Computed values

cubic ScF3 | BEEF-vdW | volume per atom: 17.0 Å3/atom [measured: volume = 16.15 Å³/atom (300 K, diffraction)]
rock-salt TmAs in Fm-3m | r2SCAN+D3 | volume per atom: 23.0 Å3/atom [measured: volume = 23.28 Å³/atom (diffraction)]
rock-salt YbTe | vdW-DF3-opt2 | volume per atom: 30.0 Å3/atom [measured: volume = 32.31 Å³/atom (diffraction)]
m-Li2ZrO3 | r2SCAN | volume per atom: 10.1 Å3/atom
Sb2O5 in C2/c | r2SCAN | volume per atom: 11.5 Å3/atom [measured: volume = 11.37 Å³/atom (diffraction)]
K2ZnSn2Se6 in P4/ncc | BEEF-vdW | volume per atom: 32.7 Å3/atom [measured: volume = 29.55 Å³/atom (293 K, diffraction)]
InSb2Se4Br in C2/m | r2SCANh | volume per atom: 28.7 Å3/atom [measured: volume = 27.35 Å³/atom (293 K, diffraction)]
α-Na2B4O7 | r2SCAN | volume per atom: 11.2 Å3/atom [measured: volume = 11.34 Å³/atom (298 K, diffraction)]
rutile MgF2 in P42/mnm | PBEsol | volume per atom: 11.0 Å3/atom [measured: volume = 10.88 Å³/atom (diffraction)]
CeSi in Pnma | rVV10 | volume per atom: 23.9 Å3/atom [measured: volume = 24.42 Å³/atom (diffraction)]
Ti2SnC MAX phase in P6_3/mmc | optB88-vdW | volume per atom: 15.0 Å3/atom
Li2WO3(TeO3) in P2_1/c | B3LYP | volume per atom: 12.8 Å3/atom [measured: volume = 12.21 Å³/atom (293 K, diffraction)]
Zn3In2S6 in P3m1 | RPBE | volume per atom: 23.2 Å3/atom [measured: volume = 22.29 Å³/atom (diffraction)]
B2 TmCd | revPBE | volume per atom: 26.0 Å3/atom [measured: volume = 24.21 Å³/atom (diffraction)]
ScAlO3 perovskite in Pnma | revPBE | volume per atom: 9.7 Å3/atom [measured: volume = 9.30 Å³/atom (283 K, diffraction)]
CeB4 in P4/mbm | r2SCANh | volume per atom: 10.8 Å3/atom [measured: volume = 10.64 Å³/atom (diffraction)]
A15 V3Ir in Pm-3n | rVV10 | volume per atom: 13.9 Å3/atom [measured: volume = 13.70 Å³/atom (diffraction)]
monoclinic GeP | HSEsol | volume per atom: 21.4 Å3/atom [measured: volume = 20.75 Å³/atom (90 K, diffraction)]
orthorhombic YFeO3 in Pnma | LDA | volume per atom: 9.8 Å3/atom [measured: volume = 11.19 Å³/atom (diffraction)]
Cr3B4 in Immm | vdW-DF3-opt2 | volume per atom: 7.9 Å3/atom [measured: volume = 8.20 Å³/atom (diffraction)]
CuAl2-type Mn2B | MS2 | volume per atom: 9.2 Å3/atom [measured: volume = 9.29 Å³/atom (diffraction)]
orthorhombic Cu2ZnSiS4 | r2SCAN | volume per atom: 17.9 Å3/atom [measured: volume = 18.26 Å³/atom (296 K, diffraction)]
EuWO4 in I41/a | r2SCAN+rVV10 | volume per atom: 13.9 Å3/atom
K3Mo10O30 in C2/m | vdW-DF3-opt2 | volume per atom: 14.0 Å3/atom [measured: volume = 14.08 Å³/atom (diffraction)]